First-principles data

When rutile tin dioxide (+3% biaxial strain in the (100) plane) is calculated with r²SCAN+rVV10, the volume is 12.2 Å3/atom. In the lab, unstrained SnO2 (P42/mnm) shows a volume of 11.91 Å³/atom (diffraction).
When Be2 Pb1 S3 (space group #164) is calculated with r²SCAN, the volume is 16.4 Å3/atom.
When Re1 S4 Se2 Ta2 (space group #156) is calculated with r²SCAN+D3(BJ) (remark: doubtful: the run may have ended in a false, metastable or unconverged electronic or spin state), the net magnetic moment μ is 0.06 μB/atom.
We ran r²SCAN on Hf2 N4 V1 Zr1 (space group #47) (at 12 GPa) and found that its a-axis length is 3.151 Å, its b-axis lattice constant is 4.426 Å, its length of lattice vector c is 6.199 Å, its density is 10.66 g/cm3, its mean distance to the closest neighbouring atom is 2.186 Å and its minimum first-shell distance around V is 2.171 Å.
When Zn2PN3 (space group Cmc21) is calculated with r²SCAN, the volume is 10.4 Å3/atom.
When Al2 Ga2 N1 P3 (space group #8) is calculated with LDA (remark: doubtful: the gap is so narrow that the bands may be inverted), the m_e* is 0.32 m_0.
We ran r²SCAN+rVV10 on S3 Sb4 Se2 (space group #15) and found that its hole effective mass m_h* harmonically averaged over directions is 0.231 m_0 and its median optical excitation energy is 3.471 eV.
We ran PBEsol on As4 Ga2 Sr3 (space group #15) (+0.8% biaxial strain in the (100) plane) and found that its volume is 26.8 Å3/atom.
We ran LDA on WZn7 (space group Fm-3m) and found that its bulk elastic modulus is 140 GPa.
We ran r²SCAN+D4 on Ba5 Bi2 O1 Se1 (space group #123) (remark: doubtful: it includes the strain energy of another functional's geometry) and found that its formation energy per atom is -1.81 eV/atom.
When Eu1 Zn1 (space group #62) (on the lattice of EuAg) is calculated with PBEsol, the density of states within about 0.4 eV of the Fermi energy is 2.569 states/eV per atom, the spin polarization around the Fermi energy is 73.35 %, the G_VRH is 10.58 GPa, the VRH Young's modulus is 28.13 GPa, the max. atomic spin moment m_s is 6.873 μB and the Hill-averaged Poisson ratio is 0.329.
When Ca3 Ge1 O1 (space group #74) (+0.75% uniaxial strain along [010]) is calculated with r²SCAN50, the calculated energy gap is 2.39 eV. Experimentally, Ca3 Ge1 O1 (Imma) has an optical gap of 0.8 eV (from a Tauc plot for a direct gap, at room temperature, by diffuse reflectance, on a pressed powder).
When Fe1 Mg2 N1 Pd1 (space group #123) is calculated with MACE-MPA-0 (machine-learned potential), the G_VRH is 46.15 GPa, the VRH Young's modulus is 119.6 GPa, the second-order elastic constant C11 is 137.8 GPa, the second-order elastic constant C12 is 47.04 GPa, the second-order elastic constant C13 is 88.08 GPa and the second-order elastic constant C33 is 200.2 GPa.
When C3 Cr1 Ta1 W2 (space group #160) is calculated with BLYP, the density of states within about 0.2 eV of the Fermi energy is 0.559 states/eV per atom.
When Al1 H6 Pr1 (space group #166) is calculated with HSE06, the calculated energy gap is 3.33 eV.
We ran rev-vdW-DF2+SOC on Mn1 P1 Rb1 (space group #129) (remark: doubtful: the result may owe much to the strain of another method's geometry) and found that its density of states within about 0.2 eV of the Fermi energy is 0.528 states/eV per atom and its max. atomic spin moment m_s is 2.695 μB. Experiment gives it an ordered moment of 3.87 μB (powder, for Mn, 12.5 K, neutron diffraction).